## AgCdAlTe3 in Cm
HSE results
calculated band gap: 1.29 eV

## zinc-blende CdSe
evGW0 results
calculated band gap: 1.79 eV
lab value: band gap = 1.7 eV (sphalerite, 300 K, direct)

## Bi2OSe2 in C2/m
HSE results
calculated band gap: 1.41 eV

## BiSb2Te3 in P-3m1, #164
HSE06+D3 results
calculated band gap: 0.00 eV

## YAlSe3 in Pm, #6
DD-r²SCANH with spin-orbit coupling results
calculated band gap: 3.03 eV

## chalcopyrite BeSiAs2
HSE results
calculated band gap: 1.66 eV

## InGeSe3 in R-3, #148
HSE results
calculated band gap: 1.49 eV

## Tl2Cd5Se8 in I-4m2, #119
HSE results
calculated band gap: 1.08 eV

## La4O4Se2S in Amm2
DD-r²SCANH with spin-orbit coupling results
calculated band gap: 2.75 eV

## La4GeS3 in I4/mmm
r²SCAN results
calculated band gap: 0.00 eV

## Sr3Rh(CN)3 in P63/m
r²SCAN results
calculated band gap: 0.98 eV

## Ruddlesden-Popper Ba3Zr2S7 in I4/mmm, #139
HSE results
calculated band gap: 1.24 eV
lab value: Ba3Zr2S7 (P42/mnm): band gap = 1.28 eV (single crystal, 295 K, photoluminescence peak)

## NiSn(BO3)2 in R-3, #148
HSE results
calculated band gap: 5.05 eV

## TiGeO4 in P-421m
HSE results
calculated band gap: 3.26 eV

## Ag2InGaS4 in I-4, #82
r²SCANh results
calculated band gap: 1.84 eV

## CoNbO4 in C2/m, #12
HSE results
calculated band gap: 3.36 eV

## chalcopyrite CuGaTe2
HSE results
calculated band gap: 1.38 eV
lab value: band gap = 1.2 eV (chalcopyrite, 300 K)

## Bi2GeO5 in Pnma, #62
G0W0 with spin-orbit coupling results
calculated band gap: 3.13 eV
lab value: Bi2GeO5 (orthorhombic, Cmc21): optical gap = 3.35 eV (powder, nanostructure, from absorption edge near 370 nm, nanosheet microflowers, UV-vis diffuse reflectance)

## In4SnSe8 in P-4, #81
HSE results
calculated band gap: 1.53 eV

## SiTeS in P21/c, #14
HSE results
calculated band gap: 2.70 eV

## Ag2MgGeO4 in I-4, #82
r²SCAN+rVV10 results
calculated band gap: 0.76 eV

## Cd4TeS3 in P-43m, #215
DD-r²SCANH with spin-orbit coupling results
calculated band gap: 1.90 eV

## Mg2TaN3 in Cmc21, #36
HSE results
calculated band gap: 4.17 eV

## Ag3Au5 in Cmmm, #65
r²SCAN results
calculated band gap: 0.00 eV